Calculated properties

Calculations on Ga2AlSb2As [P3m1] with PET-OMAD-S (machine-learned potential) (remark: without LO-TO splitting) yield an ω_max(Γ) of 351 cm⁻¹.

With r2SCAN+D3(BJ), we obtain for tetragonal ZnSnO2 (zinc tin oxide) [P4/nmm] a CBM effective mass of 0.38 mₑ.

Calculations on TiMoN2 [P-6] with DFT (r2SCAN) yield an a of 5.078 angstrom, a c-axis length of 5.664 angstrom, a density ρ of 6.769 g/cm³, a nearest-neighbor distance averaged over all atoms of 2.007 angstrom, a minimum first-shell coordination distance d_min of Ti of 1.950 angstrom and a longest Ti bond length in the first coordination shell of 2.127 angstrom.

With DFT (r2SCAN), we obtain for a free-standing 2D crystal of Sc2Se2Te a conduction band minimum below the vacuum level of 4.60 eV.

With hybrid DFT (HSE06), we obtain for a sheet of Sn2SSe (remark: doubtful: the k-points may have missed a band edge, or a crossing of bands) a calculated bandgap energy of 1.56 eV.

Calculations on tetragonal Pb2ZrTiO6 (lead zirconium titanium oxide) [P4mm] with DFT-PBEsol yield a total (electronic + ionic) dielectric constant of 125.9. In the lab, PbZr0.5Ti0.5O3 (tetragonal perovskite, mainly c-axis oriented, slight rhombohedral content, P4mm) shows a static permittivity of 250 (film, along c, 300 K, LCR meter).

With DFT-PBEsol, we obtain for tetragonal LaYN2 (lanthanum yttrium nitride) [P4/mmm] an E_f of -1.57 eV atom⁻¹.

Calculations on rhombohedral CuZnSi2O6 [R3] with SevenNet-l3i5 (machine-learned potential) yield an E_f of -1.90 eV atom⁻¹.

Calculations on cubic La2FeAlO6 (lanthanum iron aluminum oxide) [Fm-3m] with DFT (LDA) (remark: doubtful: it includes the strain energy of another functional's geometry) yield an E_f of -3.21 eV atom⁻¹.

Calculations on Ag2GaAlO4 [C2/m] (at 20 GPa) with PBE+D3(BJ) yield a CBM effective mass of 0.29 mₑ.

Calculations on Ti2AgIn [P4mm] (+2% uniaxial strain along [100]) with DFT-PBE yield a N(E) within ~0.2 eV of EF of 0.868 states/eV per atom and a mean Fermi velocity ⟨vF⟩ of 2.908 10⁵ m/s.

With DFT (r2SCAN), we obtain for tetragonal Pb3STe2 [I4/mmm] a hole effective mass mh* harmonically averaged over directions of 0.149 mₑ.